Simulation summary

tetragonal indium(II) telluride [I4/mcm]
functional: SCAN
remark: doubtful: it includes the strain energy of another functional's geometry
formation enthalpy: -0.3 eV per atom
measured: formation enthalpy = -71.2 kJ/mol (298.15 K, direct synthesis in a calorimetric bomb)

tetragonal Hf₂LaKO₆ [I4̄2m], +3% uniaxial strain along [001]
functional: DFT (PBEsol)
total energy per atom referenced to zero strain: 9.921 meV/atom
stress along the uniaxial loading direction (positive for tension): 7.519 GPa

orthorhombic RuC₂ [Pmmn]
functional: MS2
average DOS within approximately ±0.4 eV of the Fermi level: 0.592 states/eV per atom

trigonal AlScN₂ [P3̄m1], -0.75% biaxial strain in the (0001) plane
functional: DFT-LDA
calculated band gap E_g: 0.2 eV

hexagonal Ag₃La₃Si₂Ge [P6̄], -1% biaxial strain in the (0001) plane
functional: DFT (PBEsol)
remark: doubtful
average DOS within approximately ±0.2 eV of the Fermi level: 0.205 states/eV per atom

tetragonal ZnCd₂S₃ [I4̄m2]
functional: HSE06@PBE
calculated E_g^dir: 2.155 eV

trigonal AgLiB₂C₂ [P3̄m1]
functional: DFT (r2SCAN)
average DOS within approximately ±0.2 eV of the Fermi level: 0.047 states/eV per atom
elastic tensor component C11: 584.7 GPa
elastic tensor component C12: 121.4 GPa
elastic tensor component C13: 32.41 GPa
elastic tensor component C33: 202.3 GPa
elastic tensor component C44: -69.58 GPa

SrTaSbO6 [F-43m], on the lattice of CaTaSbO6
functional: HSE03
calculated E_g^dir: 4.638 eV

tetragonal VCd₂O₄ [I4/mmm]
functional: CHGNet 0.3.0 (machine-learned potential)
remark: doubtful: it relaxed to a cell whose proportions differ from the given one's by over 8%
ω_max(Γ) of the simulation cell: 997.8 cm^-1

orthorhombic CsSrBr₃ (cesium strontium bromide) [Pnma], -2.25% uniaxial strain along [010]
functional: PET-OMAD-S (machine-learned potential)
total energy per atom referenced to zero strain: 1.519 meV/atom
stress along the uniaxial loading direction (positive for tension): -0.553 GPa

cubic NbWCaKO₆ [F4̄3m], at 7.5 GPa
functional: DFT (r2SCAN)
average DOS within approximately ±0.2 eV of the Fermi level: 0.224 states/eV per atom

rhombohedral ZrSnS₂ [R3̄m], at 0.5 GPa
functional: DFT (PBEsol)
volumetric strain: -0.995 %

rhombohedral Al₂Ga₂BP₅ [R3m]
functional: DFT (r2SCAN)
electron band mass: 0.22 m_0

Ni2AuAg [C2/m], spins alternating (001) planes
functional: DFT (PBE)
average DOS within approximately ±0.4 eV of the Fermi level: 1.176 states/eV per atom
maximum atom-resolved spin moment: 0.000 μ_B
E − E(FM start): 8.44 meV per Ni atom

trigonal TaSiC₂ [P3m1], -0.5% biaxial strain in the (10-10) plane
functional: RPBE
average DOS within approximately ±0.4 eV of the Fermi level: 0.314 states/eV per atom

InS (indium(II) sulfide), free-standing 2D crystal, on the lattice of InSe
functional: DFT (PBEsol)
calculated band gap E_g: 0.9 eV